crystal, symmetry, system, method, remark, result, observed
intermediate (IM) on the aqueous-phase pathway for Ga–N bond breaking by H₃PO₄ in the Ga(OH)₂(H₂O)-NHGa(OH)₂(H₂O) cluster model of GaN, -, "3 further explicit waters, etchant at 1 mol/L, a path on which the metal first binds the new group; at this point: with the bond whole and a new group other than water on the metal", B3LYP-D4/C-PCM, -, d(Ga–N) for the bond to the leaving group 1.970 angstrom, -
bare W(110) slab, -, "reaction Hf(NMe2)4 → C8H23HfN4* + H* (by C-H scission; Hf(NMe2)4 = tetrakis(dimethylamido)hafnium) at a full inhibitor layer of ethanol (bound by EtOH → C2H5O* + ½ H2; 6.7 per nm²), 1.48 nm² cell", r2SCAN+rVV10, "an unconfirmed saddle; the inhibitors move aside, over an unknown barrier", Bader partial charge on the reacting C atom in the transition-state structure 0.47 e; Bader partial charge on the reacting H atom in the transition-state structure -0.31 e, -
interstitial H in non-crystalline In-Ga oxide of metal ratio In:Ga = 1:2, -, "charge +1, as a hydroxyl whose O is bonded to Ga at 2.09 Å, In at 2.23 Å, In at 2.35 Å, with the next O 1.53 Å from H", r2SCAN, a learned potential made the glass; this method's wavenumbers just missed their lab check, harmonic vibrational frequency of the O-H stretch 2832 cm-1; R_O-H 1.007 angstrom; Bader charge of the hydrogen atom 0.60 e, -
substitutional Ag on the B site (Ag_B) in freestanding monolayer h-BN, -, -, rev-vdW-DF2, "depends on the cell's size; a lower bound, as the guest's own compounds aren't counted; not checked against measurements", "E_f (q = 0, B-rich, μ_Ag = μ(fcc Ag)) 9.07 eV; E_f (q = 0, N-rich, μ_Ag = μ(fcc Ag)) 6.52 eV", -
a free-standing (111) film of 5 cation layers cut from polar orthorhombic (Pca21) HfO2, -, "polar axis c, with 1 × (O added as a peroxide) on each face per 45 Å² cell", r2SCAN+rVV10, not checked against measurements, average metal–oxygen bond distance for O bonded to 3 cations at the positively poled surface 2.15 angstrom; average net atomic charge (Bader) of oxygen with 3 cation neighbors at the polarization's positive face -1.33 e; average metal–oxygen bond distance for O bonded to 4 cations at the positively poled surface 2.18 angstrom; average net atomic charge (Bader) of oxygen with 4 cation neighbors at the polarization's positive face -1.34 e; mean bond length of peroxide O bound to 2 cations (at the polarization's positive face) 2.23 Å; mean Bader charge of peroxide O bound to 2 cations (at the polarization's positive face) -0.70 e, -
gaseous PMe2Ph, -, name: dimethyl(phenyl)phosphine, ωB97M-V without VV10//ωB97X-D3(BJ), -, electric dipole moment 1.19 D, -
CoF₃ (cobalt trifluoride), "R-3c, No. 167", -, rev-vdW-DF2, open d shells are described poorly without a U, average volume per atom 10.0 Å3/atom, CoF3 (P321): volume = 12.25 Å³/atom (diffraction)
"thermal ALD of NiSi2 on Si-terminated NiSi2(111) from NiCl2, then SiHCl3, then H2", -, "doses: 10 Pa for 2 s then 100 Pa for 10 s then 100 Pa for 10 s, with 5 s purges", a mean-field microkinetic model on rev-vdW-DF2 (worse than guessing on published processes), "this model missed its lab check; growth from the precursor alone may be false; some by-products' volatility is assumed; saturation is unsure, as dense layers rebuild the surface; self-limited growth, off the film's composition; the amount may depend on the film's assumed reach", net Ni deposition per ALD cycle at 300 °C 9.0 atoms/nm²; net Si deposition per ALD cycle at 300 °C 4.7 atoms/nm², -
TiN(001)/m-HfO₂(010)/TiN(001) stack with 7.5 extra O atoms per nm², -, O atom (bonded to 2 Ti at 1.73 to 2.19 Å and 1 Hf at 2.10 Å; 3.0 Å from the defect's centre; 2.1 Å into the monoclinic HfO2(010) from the electrode's outer plane) at Al on Hf's site (3.4 Å into the monoclinic HfO2(010) from the electrode's outer plane) in a stack, PBEsol ΔSCF on r2SCAN geometries, atoms' shifts narrowly missed their lab check; one small model of the interface, "O 1s chemical shift relative to the same atom in the absence of the defect 0.03 eV; O 1s chemical shift due to initial-state effects, relative to the same atom in the defect-free system 0.23 eV; contribution of final-state screening to the oxygen 1s XPS shift compared with the same atom without the defect -0.20 eV", -
polar orthorhombic (Pca21) HfO2 with Sr on 3.12% of the cation sites and compensating vacancies on 1.56% of the O sites, -, "(001) film at +3% biaxial strain, one quasi-random Hf31SrO63 cell, single domain, axis 1 the long one and 3 along the polarization as counted from fluorite", r2SCAN+rVV10, -, clamped-ion e33 0.49 C/m²; internal-strain part of the piezoelectric stress constant e33 -3.27 C/m²; unrelaxed-ion elastic constant C33 413 GPa, -
(0001)-oriented α-Al₂O₃ with a hydroxylated surface (15.3 bridging OH sites/nm²), -, "band of the Mo-O stretch of O bonded to Mo (one mode per cell) at the reacting site after the step O-H* + MoOCl4 → O-MoOCl3* + HCl, 1.4 nm² cell", r2SCAN+rVV10, not checked against measurements; the product may have lower forms, IR intensity per cell with the field normal to the surface 5.0 km/mol, -
α-quartz silica, -, "point defect Cu_Si, net spin 2 μB at charge -1 and 1 μB at charge -2", HSE06, such values missed their lab check, luminescence band width at 0 K for capture of an electron by the defect with charge -1 0.60 eV; emission linewidth at 0 K for hole capture by the -2 charge state 0.59 eV, -
an O vacancy with added 2 H near the interface of SiO2 on the polar faces of 4H-SiC, -, "0.9 Å into the amorphous SiO2 from interface 1, the Si face, (0001), of 4H-SiC against SiO2", HSE06, one site in one model; one charge is only metastable; the passivant doesn't stay bonded at the defect; this method missed its lab check, (+4/+2) charge transition level above the VBM of 4H-SiC -0.48 eV; (+3/+2) charge transition level above the VBM of 4H-SiC -1.39 eV, -
GaAs (gallium arsenide), -, "point defect Irᵢ, net spin 2 μB at charge +1 and 1 μB at charge 0, in a metastable form at charge +1", HISS, "the spin is unsure; from an extrapolated curve; such barriers missed their lab check, and real ones can be far lower", "Eb,p (classical, CC diagram, q = 0 before capture) 0.03 eV", -
single Ru adatom on Ta(110) with Zn in a quarter of its top layer, -, -, r2SCAN+rVV10, this method missed its lab check on metal adatoms; the added element's arrangement is assumed, "adatom adsorption energy E_ads (gas-phase atom as zero, negative if bound) -6.662 eV", -
Hf₀.₅Zr₀.₅O₂ in the tetragonal P42/nmc phase with 6.25% silicon substitution on the cation sublattice, -, "clamped to the polar phase's (111) plane at 0% biaxial strain, in its own lowest orientation, one quasi-random Hf15Zr15Si2O64 cell", r2SCAN+rVV10, "the tetragonal cell is distorted, and is tetragonal only on average", effective coordination number of silicon 4.0; mean bond length of silicon atoms 1.674 angstrom; effective coordination number of hafnium 6.2; mean bond length of hafnium atoms 2.113 angstrom; effective coordination number of zirconium 6.5; mean bond length of zirconium atoms 2.142 angstrom, -
In₂O₃ (space group Ia-3) with 6.25% of the In atoms replaced by Sn (1.9×10²¹ cm⁻³), -, "periodic array of neutral dopants, site beside 6 O, at the undoped r2SCAN lattice, site symmetry -3, no spin-orbit coupling", HSE06 on r2SCAN geometries, "not checked against measurements; another form is close in energy, and other methods may prefer it", EF − E_CBM of the pure host at equal electron concentration with a homogeneous compensating background charge 1.774 eV, -
interstitial O in non-crystalline Ga-Zn oxide of metal ratio Ga:Zn = 1:1, -, "at a site where it rests at charge 0 as a peroxide ion, with O bonded to Zn at 1.96 Å, Zn at 1.98 Å, and O bonded to Ga at 1.91 Å, Zn at 2.17 Å", DD-PBE0, "a learned potential made the glass; not checked against measurements, and a related check on crystals missed; a single hole may be bound too weakly; one site in one model", charge-state transition level (0/-) under the CBM 1.53 eV; charge-state transition level (-/2-) under the CBM 2.14 eV; acceptor ionization energy (0/-) 2.91 eV; charge-state transition level (-/2-) referenced to the VBM 2.30 eV, -
InGaZnO₄ (amorphous), -, "Ga atom (bonded to 4 O; 3.19 Å from the defect) at an O vacancy holding one H (charge -1; as H on metal; the missing O was bonded to 3 In and 1 Zn; nearest metals Zn at 1.6 Å, In at 1.9 Å, In at 2.4 Å, In at 2.4 Å and Ga at 3.5 Å)", r2SCAN, "not checked against measurements; a learned potential made the glass; metals trap two of the electrons, and in HSE06 such forms are almost never as stable as charge +1; without the cell's charged background, about 0.2 eV higher per unit of positive charge; with the core hole its sign may differ", "initial-state Ga 1s core-level shift (CLS) from the mean Ga binding energy in the defect-free film 0.00 eV; initial-state contribution to the Ga 1s binding energy shift, referenced to the same atom with no defect present 0.06 eV", -
N vacancy near the interface of Si₃N₄ on the polar faces of GaN, -, "6.0 Å into the GaN from interface 2, the N face, (000-1), of GaN against Si3N4, at a site bonded to 4 Ga", HSE06, one site in one model; this method missed its lab check, "defect transition level (+3/+1) above EV of GaN 0.37 eV; trap depth below the GaN conduction band edge, +3/+1 transition 2.84 eV; (+3/+1) charge transition level above the VBM of amorphous Si₃N₄ 0.13 eV; trap level (+3/+1) below EC of a-Si₃N₄ 4.31 eV; defect transition level (+1/0) above EV of GaN 3.03 eV; trap depth below the GaN conduction band edge, +1/0 transition 0.18 eV", -
4H-silicon carbide, -, "point defect Zn_Si, 4H polytype, charge 0, spin 1, on the hexagonal site of Si, about Cs symmetry, nucleus: C with 4 Si at 1.89 to 1.90 Å, 5.43 Å from the atom with the most spin, mean of 2 alike", r2SCAN on HSE06 geometries, -, net spin within the atom's Voronoi cell 0.075 electrons, -
gas-phase conversion of ScBr₃ to Sc(NH₂NH)Br₂ via protonolysis by N₂H₄ with release of HBr, -, -, ωB97X-D3(BJ), -, "R_Sc–Br (reacting bond in reactant 1) 2.41 angstrom; Sc-Br Mayer BO (reacting bond, reactant 1) 1.12; Hirshfeld charge q_Sc in reactant 1 0.59 e; H–N interatomic distance for the bond undergoing reaction in the second reactant 1.02 angstrom; MBO of the reacting H–N bond in reactant 2 0.99", -
amorphous In-Ga-Zn oxide (In:Ga:Zn = 10:1:1), -, "O atom (bonded to 3 In and 1 Ga at 1.84 to 2.33 Å), defect-free, quenched sample 1", r2SCAN with semicore states, such values missed their lab check; a learned potential made the glass, C_Q (e²qQ/h) of ¹⁷O 2.42 MHz, -
otherwise hydrogen-terminated Ge(110) surface, -, "band of the Ge-Si stretch of SiH bonded to two Cl and Ge (one mode per cell) at the reacting site after the step SiH2Cl2(g) → SiHCl2* + H* (at two bonded surface atoms (bare Ge and bare Ge)), 1.4 nm² cell", r2SCAN+rVV10, the product may have lower forms, average length of the stretching bonds 2.398 angstrom; longitudinal Cartesian force constant between the bonded atoms 8.1 eV/Å²; portion of the band attributable to the stated motion 67 %, -
GaN (gallium nitride), -, "point defect Ga_N, net spin 1 μB at charge -1 and 0 μB at charge -2", r2SCAN, one charge would lose its carrier to a band, mass-weighted structural difference ΔQ = (Σ mi ΔR_i²)^½ between charge states -1 and -2 1.85 amu^½ Å; ΔR_max between charge states -1 and -2 0.09 angstrom, -
gas-phase dissociation ZnCp2⁻ (rearranged) → ZnCp⁻ + Cp, -, -, ωB97M-V//ωB97X-D3(BJ), not checked against measurements, E_diss at 0 K 1.12 eV, -
w-Al₀.₇₅Sc₀.₂₅N with 6.25% Si and 2.08% compensating vacancies on the cation sublattice, -, "(0001) film at -1% biaxial strain, one quasi-random Al32Sc12Si3N48 cell", r2SCAN+rVV10, -, effective coordination number of aluminum 3.9; mean bond length of aluminum atoms 1.889 angstrom; effective coordination number of scandium 4.0; mean bond length of scandium atoms 2.066 angstrom; effective coordination number of silicon 3.9; mean bond length of silicon atoms 1.767 angstrom, -
gas-phase reaction C2H6 → C2H5 + H, -, -, r2SCAN+rVV10//PBE0-D3(BJ), not checked against measurements, molar enthalpy of reaction at 298 K 399.4 kJ/mol, -
unmodified copper (100), -, "ordered monolayer of the thiol C6H6S (R-SH → RS* + ½ H2, R = phenyl), 4.51 molecules per nm², 2 per cell", rev-vdW-DF2, without the metal adatoms that real thiolates bind, "average number of bonds between adsorbate and surface, Nb 4 per molecule; average distance from the adsorbate's S to the surface Cu atoms it is bonded to 2.35 angstrom", -
"aqueous conversion of [Fe(C6H4NO2)(H2O)4]²⁺ (octahedral, sextet, ligand bound by 1 carboxyl O and 1 ring N) to [Fe(C6H5NO2)(OH)(H2O)3]²⁺ (octahedral, sextet, ligand bound by 2 carboxyl O, protonated at ring N)", -, "balanced by liquid water; ligand, in any protonation state: picolinate", LC-ωPBE-D3(BJ)/SMD//B3LYP-D4 with no outer waters, not checked against measurements, ΔG⦵ at 25 °C 20.5 kJ/mol, -
gaseous GaBrI, -, name: bromoiodogallium, PBE0-D3(BJ)//ωB97X-D3(BJ), "not checked against measurements; probably a little low, as the bonds to iodine come out too short", EA_vert 2.38 eV; anion VDE 3.43 eV, -
Nb (niobium), "Im-3m, No. 229", "freestanding NW (wire axis ∥ [100], D = 1.52 nm), 33 atoms per repeat", r2SCAN, "not checked against measurements; magnetic here, unlike the bulk, perhaps spuriously", "per-atom excess energy E_exc vs. bulk (0 K) 0.710 eV atom⁻¹; energy relative to bulk, normalised to the nominal surface area (T = 0 K) 2.37 J m-2", -